Computed values

According to r2SCAN+D4, BiPSeS3 (P-1, #2) has a volumetric mass density of 4.44 g/cm^3 and a formation energy with respect to competing phases of 8 meV/atom.
According to Boltzmann equation in r2SCAN, Rb2PtP2 (Cmcm, #63) (temperature: 300) has a lattice thermal conductivity (κxx + κyy + κzz)/3 at 300 K in r2SCAN of 0.66 W/m·K.
According to Boltzmann equation in PET-MAD (on a structure that the potential relaxed and DFT didn't), GaAlBiSb (R3m, #160) (temperature: 300, grain: 50) has a Λ50 at 300 K (phonon BTE, MLIP) of 282.6 nm and an orientationally averaged lattice thermal conductivity κ_lat with grain-boundary scattering (d = 50 nm, T = 300 K, ML potential, BTE) of 5.2 W/m·K.
According to r2SCAN+rVV10, CaTh2S3 (I4/mmm) has an atomic volume of 23 Å^3/atom.
According to DFT-r2SCAN, ZrV2H4 (I4_1/a, #88) (remark: the magnetic order is undecided) has a magnetic moment of 0.0 μB/atom.
At the G0W0@r2SCAN level, ScSBr (Pmmn) (gap: G0W0, wavelength: 589, thickness: 500) shows a calculated G0W0 band gap to which the spectrum is shifted of 3.90 eV.
At the RPBE against the same mixture level, Ti3B2C2 (R-3m, #166) (compare: mixture) shows a RPBE energy relative to the mixture of competing phases of 6 meV/atom.
At the DFT-r2SCAN level, K2AgNbO4 (Amm2, #38) shows a volumetric mass density of 4.22 g/cm^3 and a cohesive energy of 4.82 eV atom⁻¹.
According to DFT-HSE06, NaCuZrSe3 (Pnma, #62) has an atomic volume of 23 Å^3/atom.
At the DFT-r2SCAN level, SrGeF (R-3m, #166) shows a static k value of 13.
According to r2SCAN with independent particles and HSE06's gap, at 589 nm, ordered Cs0.5Rb0.5Br3 (R-3m, #166) has a Δn at 589 nm (for hν < direct Eg) of 1.233 and a real part of the refractive index at 589 nm (provided the direct gap exceeds the photon energy) of 2.15.
According to DFT-HSE06, stannite Cu2CdSnS4 (I-42m, #121) has a calculated minimum direct band gap of 1.07 eV. Experiment gives it a band gap of 1.38 eV.